Pd₂PtNiGe₂ (P6̄m2) by PET-OMat-S (machine-learned potential) → frequency of the lowest Γ-point optical mode (negative values denote imaginary frequencies) -93.12 cm^-1
K2NiF4-type strontium orthotitanate, under 4 GPa by rigid-ion Morse (force field) → volume per atom 13.4 Å³/atom; vs experiment: Sr2TiO4 (I4/mmm) at ambient pressure: volume 13.58 Å³/atom (diffraction)
Cs₂FeAs₂O₇ (Cc) by PBE+U → volume per atom 22.2 Å³/atom
InGaAs₂ (P3m1), cell parameters taken from InGaSb₂ by r²SCANh (remark: doubtful: the k-mesh, or the interpolation on it, may be too coarse) → calculated smallest direct gap 0.210 eV; vs experiment: Ga0.5In0.5As (alloy, F-43m): band gap 0.72 eV (polycrystal, 300 K, direct, n = 5e16 to 2.5e18 cm-3, photoconductivity)
SnSiO4 (C2221) by B3LYP → calculated smallest direct gap 5.068 eV
La₄ZnAs₄O (P4̄3m), (001) plane strained biaxially by -1.5% by r²SCAN+rVV10 → calculated bandgap 0.15 eV
YFe₄Al₈ (I4/mmm), (001) plane strained biaxially by +1.6% by DFT-PBEsol → DOS near E_F (about ±0.4 eV) 0.570 states/eV per atom, near-E_F spin polarization -29.63 %, largest on-site spin moment 1.441 Bohr magnetons, elastic strain energy 6.657 meV/atom, mean in-plane stress (negative in compression) 4.671 GPa
Ti₃VAl₂C₂ (P3m1) by MACE-MPA-0 (machine-learned potential) → volume per atom 13.3 Å³/atom